Q: What does OFR2 give for NiSn (P63/mmc)?
A: The volume is 16.8 Å³/atom.
As measured, it has a volume of 18.18 Å³/atom (diffraction).

Task: estimate the r2SCAN result for Al2BInN3P (Amm2, orthorhombic).
Answer: volume 12.3 Å³/atom

Task: estimate the r2SCAN+SOC result for AgGaTa (P4/nmm, tetragonal).
Answer: density of states within about 0.2 eV of the Fermi level 0.498 states/eV per atom

Task: estimate the PET-MAD-S 1.6 (machine-learned potential) result for B2CuPtRh4Sc2 (I4/mmm, tetragonal).
Answer: volume 13.7 Å³/atom

Q: What does PBEsol give for Mo3Nb2Ti (Cmm2, orthorhombic)?
A: The lowest optical phonon at the zone centre (negative if imaginary) is 65.14 cm⁻¹.

Q: What does PBEsol give for C2GeInMo4 (P-6m2, hexagonal)?
A: The formation energy is -0.13 eV/atom.

Task: estimate the GW (G0W0@r2SCAN) result for K2SbTe4Y (P2/m, monoclinic).
Answer: calculated smallest direct gap 2.018 eV

Task: estimate the PET-OMat-S (machine-learned potential) result for Fe2NiW (P4/mmm, tetragonal) (at p = 2.5 GPa) (remark: without LO-TO splitting).
Answer: highest zone-center phonon frequency 277 cm-1

Task: estimate the MS2 result for MnNiPdS6 (P312) (remark: not the ground state).
Answer: net magnetic moment 0.33 μB/atom

Task: estimate the PET-OMAD-S+D3(BJ) (machine-learned potential) result for CdI6Pb2 (P-31m, trigonal).
Answer: volume 36.3 Å³/atom

Q: What does PET-OMat-S (machine-learned potential) give for IrMn2Rh3Ta2 (Fmmm, orthorhombic)?
A: The transverse speed of sound in a polycrystal is 2.837 km/s and the elastic Debye temperature is 383.6 K.

Q: What does PET-OMat-S+D3(BJ) (machine-learned potential) give for Bi4SOSe2Cl4 (Cm) (+1.5% uniaxial strain along [001]) (remark: doubtful: it relaxed to a cell whose proportions differ from the given one's by over 8%)?
A: The lowest optical phonon at the zone centre (negative if imaginary) is 14.73 cm⁻¹.